{"formula": "ZrWGe2Si2", "sg": "C2", "xc": "r2SCAN meta-GGA", "mean bond length between the Zr site and its 14 nearest neighbours [Å]": 2.965}
{"formula": "BaAl2ZrO6", "sg": "R32", "xc": "r2SCAN meta-GGA", "heat of formation [eV atom⁻¹]": -3.21}
{"formula": "zirconium disulphide", "sg": "P-3m1", "xc": "r2SCAN meta-GGA", "calculated Eg^dir [eV]": 1.709}
{"formula": "InGaAlP3", "sg": "P3m1", "case": "initial space group P3m1, form 2", "xc": "optB88-vdW", "remark": "doubtful: it includes the strain energy of another functional's geometry", "heat of formation [eV atom⁻¹]": -0.43}
{"formula": "Pt2Ru3", "sg": "I4/mmm", "xc": "DFT (PBE)", "near-Fermi-level density of states (DOS, window half-width ≈ 0.2 eV) [states/eV per atom]": 1.147}
{"formula": "In2S2Te", "sg": "I4_1md", "xc": "DFT (PBEsol)", "electron effective mass [m₀]": 0.20}
{"formula": "MgZn2O3", "sg": "I-4m2", "case": "+1.2% biaxial strain in the (001) plane", "experimental value": "MgZn2O3 (alloy, P63mc): band gap = 3.99 eV (film, optical transmission)", "xc": "DFT (PBEsol)", "calculated Eg^dir [eV]": 1.367}
{"formula": "TiNbMoSi6", "sg": "P2", "xc": "PET-OMAD-S (machine-learned potential)", "remark": "without LO-TO splitting", "ω_max(Γ) [cm⁻¹]": 397}
{"formula": "Ni5Ge3", "sg": "C2/c", "case": "(100) plane strained biaxially by -1%", "xc": "DFT (PBEsol)", "a-axis length [Å]": 10.75, "length of lattice vector b [Å]": 6.592, "lattice parameter c [Å]": 6.225, "theoretical density [g/cc]": 8.927, "average distance from each atom to its closest neighbor [Å]": 2.350, "shortest Ge nearest-neighbour distance [Å]": 2.316}
{"formula": "TiSn3O8", "sg": "Immm", "xc": "r2SCAN meta-GGA", "heat of formation [eV atom⁻¹]": -2.21}
{"formula": "WMoS3Se", "sg": "P3m1", "case": "biaxially strained by +2% in the (0001) plane, cell otherwise fixed", "xc": "PBE+D3(BJ)", "εs": 12.9}
{"formula": "VW", "sg": "Pm-3m", "xc": "DFT (PBE)", "V/N [Å³ per atom]": 14.6}